{"compound": "TiCrN2", "space_group": "P2/m", "method": "PBEsol", "unit cell dimension a [Å]": 4.978, "lattice parameter b [Å]": 2.963, "unit-cell parameter c [Å]": 7.232, "D_calc [g/cm^3]": 5.973, "mean nearest-neighbour distance [Å]": 2.033, "interaxial angle β in the conventional cell [°]": 91.30}
{"compound": "Rb2GeS3", "space_group": "C2/m", "system": "+0.5% biaxial strain in the (100) plane", "method": "MACE-MPA-0+D3(BJ) (machine-learned potential)", "energy difference ΔE with respect to the unstrained lattice [meV/atom]": 0.173, "mean in-plane stress (negative in compression) [GPa]": 0.180}
{"compound": "Ta3Sn", "space_group": "P63/mmc", "method": "PBEsol", "D_calc [g/cm^3]": 14.88, "mean nearest-neighbour distance [Å]": 2.841, "unit cell dimension a [Å]": 5.900, "unit-cell parameter c [Å]": 4.900, "mean Ta-site bond distance (CN = 12) [Å]": 2.959}
{"compound": "KLaSn2O6", "space_group": "P4/mmm", "system": "+0.5% biaxial strain in the (110) plane", "method": "BLYP+D3(BJ)", "calculated direct band gap [eV]": 1.202}
{"compound": "CaAl2", "space_group": "I4/mmm", "method": "PBE", "formation energy from the elements [eV per atom]": -0.13, "experiment": "CaAl2 (Fd-3m): formation enthalpy = -100 kJ/mol"}
{"compound": "ordered Ga0.75Al0.25Sb", "space_group": "P3m1", "method": "r2SCAN", "V/N [Å³/atom]": 29.0}
{"compound": "ordered K0.5Li0.5Te", "space_group": "P63/mmc", "system": "at 1.5 GPa", "method": "PBE", "V/N [Å³/atom]": 33.0}
{"compound": "ordered K0.5Na0.5ZnF3", "space_group": "Fm-3m", "system": "at 3 GPa", "method": "HSE03", "calculated direct band gap [eV]": 5.588}
{"compound": "LaYAl2O6", "space_group": "I-42m", "system": "-1.5% biaxial strain in the (001) plane", "method": "PBEsol", "calculated direct band gap [eV]": 3.456}
{"compound": "RuGa3", "space_group": "P42/mnm", "method": "PBEsol", "hole effective mass (harmonic mean over directions) [m_0]": 0.265}
{"compound": "ordered HgS0.5Se0.25Te0.25", "space_group": "P3m1", "system": "P3m1 order with 10% unlike pairs", "method": "PBE+D3", "V/N [Å³/atom]": 29.6}
{"compound": "NaSb", "space_group": "P4/mmm", "method": "PBEsol", "unit cell dimension a [Å]": 3.237, "unit-cell parameter c [Å]": 4.806, "D_calc [g/cm^3]": 4.771, "mean nearest-neighbour distance [Å]": 3.237, "smallest first-neighbour distance of antimony [Å]": 3.237, "longest Sb–neighbour distance in the first coordination sphere [Å]": 3.319, "experiment": "NaSb (monoclinic, P21/c): density = 4.03 g/cm³ (calculated density)"}
{"compound": "ordered HfSn0.5Si0.5O4", "space_group": "I-4m2", "system": "+2% biaxial strain in the (100) plane", "method": "PBE", "energy difference ΔE with respect to the unstrained lattice [meV/atom]": 8.147, "mean in-plane stress (negative in compression) [GPa]": 5.857}
{"compound": "CaF2-type NiSi2", "method": "PBEsol", "V/N [Å³/atom]": 13.0, "experiment": "volume = 13.17 Å³/atom (diffraction)"}
{"compound": "WVSe2Te2", "space_group": "P-6m2", "method": "rev-vdW-DF2", "calculated energy gap [eV]": 0.00}
{"compound": "Cs2PdAgF6", "space_group": "Fm-3m", "method": "vdW-DF-cx", "calculated energy gap [eV]": 0.00}